ScGeNbO6 in P42nm, neutral Ge-on-Nb antisite, 36-atom cell by r²SCAN+D3(BJ)-ATM (remark: doubtful: the moment doesn't fit the electron count, so bands are partly filled on this k-mesh) → total spin moment per cell 0.795 μB, maximum local spin moment 0.146 μB
C12 Hf3 Si6 W1 Zr2 in P31m by SCAN (remark: doubtful: it includes the strain energy of another functional's geometry) → ΔEf -0.11 eV/atom
yttrium orthotantalate in I41/amd by DFT-PBEsol → ΔEf -3.22 eV/atom; vs experiment: YTaO4 (M' monoclinic, P2/c): formation enthalpy -2067 kJ/mol (powder, 298 K, oxide melt solution calorimetry with literature oxide enthalpies)
S1 Se8 Sr10 Te1 in Cmmm by DFT-PBEsol → ΔE_mix vs. I4/mmm Sr5SSe4 and I4/mmm Sr5TeSe4 4.494 meV per atom
CaTi2N3 in Immm, (010) surface, 10.3 Å film by PET-MAD-S 1.6 (machine-learned potential) → γ_surf 1.27 J m-2
Cd1 Ga2 La2 Zn2 in C2/m by DFT-r2SCAN → DOS within ~0.4 eV of EF 0.534 states/eV per atom, modulus of rigidity (Hill average) 32.18 GPa, polycrystalline Young's modulus (Hill) 82.59 GPa, ΔE_mix vs. C2/m La2Zn3Ga2 and C2/m La2Cd3Ga2 -26.11 meV per atom, isotropic Poisson ratio (VRH) 0.283, polycrystalline longitudinal sound velocity 3.909 km s⁻¹
O7 Ti2 V2 in C2/m, (010) facet, 4.3 Å thick film by DFT-HSE06 → maximum local spin moment 1.574 μB
MgIn2Po4 in I-42m, (101) surface, 17.1 Å film by HISS → ionization potential (IP) 5.55 eV
Au1 Bi2 Mg6 in P-62m, neutral antisite gold on the bismuth sublattice, 27 atoms/cell by SCAN → DOS within ~0.4 eV of EF 0.314 states/eV per atom
Hf3 P1 in Cmcm, (010) facet, 15.4 Å thick film by WC → vacuum work function 3.47 eV
Ag1 Ca1 Pd1 Si2 in I-4m2 by PET-OMAD-S (machine-learned potential) → lowest optical-branch frequency at the BZ center (negative for an imaginary mode) 106.2 cm⁻¹
Ba1 Cu1 Sn1 in C2/m by rMS-RPBEl → DOS within ~0.2 eV of EF 0.584 states/eV per atom
Cs1 Gd1 S2 in R-3m, neutral gadolinium monovacancy, 28 atoms/cell by DFT-PBEsol → average outward relaxation of the first-neighbor shell around the defect 0.258 angstrom, greatest distance moved by any host atom 0.275 angstrom
Ga2 La1 Ni1 Rh1 in P4/nmm, (100) facet, 6.4 Å thick film by r²SCAN+rVV10 (remark: doubtful) → DOS within ~0.2 eV of EF 0.680 states/eV per atom
Bi2 S2 Se1 in R-3m, 2D form, 1L by HSE06+D3 → energy of cleavage 0.22 J m-2
MnFe6Ge6 in P6/mmm by MACE-MPA-0 (machine-learned potential) (remark: without LO-TO splitting) → highest optical phonon frequency at Γ 321 cm⁻¹
Fe2 Ir1 in Cmcm, (001) facet, 6.0 Å thick film by DFT-PBEsol (remark: not the ground state; doubtful) → vacuum work function 5.09 eV
BaO6Cl2 in Fdd2, F substituting for O (site 2 of 3), 1 in 24 by DFT-PBEsol → energy of substitution -1.03 eV
Hf1 S1 Te1 in P2/m by DFT (LDA) (remark: doubtful: it includes the strain energy of another functional's geometry) → ΔEf -1.22 eV/atom
Ca1 O3 Pd1 in P6322, sodium-for-calcium substitution, substitution level 1/6 by DFT-r2SCAN → unit cell dimension a 5.440 angstrom, cell length c 5.315 angstrom, mean distance between the dopant and its 6 nearest neighbours 2.415 angstrom, lattice volume change on a per-atom basis 0.016 %
Ge2 Se1 Te1 in Cm by rev-vdW-DF2 → calculated smallest valence-to-conduction band gap at the same k-point 0.620 eV
Al3 Zr2 in P4/m, (110) facet, 18.7 Å thick film by HSE12s → calculated E_gap 0.00 eV
CaF2 in Fm-3m, Pb substituting for Ca, 1 in 16 by DFT-HSE06 → calculated maximum gap around the Fermi energy 7.500 eV, calculated energy gap between occupied and unoccupied states 7.500 eV; vs experiment: undoped CaF2 (Fm-3m): band gap 12.0 eV (approximate value)
S1 Se4 Sn2 Te7 W4 in P1 by rev-vdW-DF2 → ΔEf -0.12 eV/atom
Ge3 Se8 Sn1 in C2 by rVV10 (remark: doubtful: it includes the strain energy of another functional's geometry) → ΔEf -0.19 eV/atom
B3 Cs1 H3 in Fm-3m, silicon-for-boron substitution, substitution level 1/24 by DFT-HSE06 (remark: doubtful: it includes the strain energy of another functional's geometry) → energy of substitution 3.87 eV
Nb5 Te4 in I4/m, gallium-for-niobium substitution (12-fold site), substitution level 1/25 by DFT-HSE06 → DOS within ~0.4 eV of EF 0.255 states/eV per atom
F7 K2 Mn2 Rb1 in I4/mmm, iron-for-manganese substitution, substitution level 1/4 by DFT-r2SCAN (remark: not the ground state) → energy of substitution 1.61 eV
Ta1 Ti5 in P-62m, (10-10) facet, 4.3 Å thick film by DFT-HSE06 → calculated E_gap 0.00 eV
In3 N7 Sc4 in Imm2, neutral hydrogen at an interstitial site, 28 atoms/cell by DFT-HSE06 → calculated maximum gap around the Fermi energy 2.018 eV, calculated energy gap between occupied and unoccupied states 0.000 eV
Co2 Fe4 Ni1 Pt1 in P4/mmm by DFT-PBEsol → DOS within ~0.4 eV of EF 1.178 states/eV per atom, spin polarization near the Fermi level -26.20 %, maximum local spin moment 2.622 μB
Hg2 Mg1 S1 Se5 Zn3 in Cm by PET-OMAD-S (machine-learned potential) → bulk modulus B0 56 GPa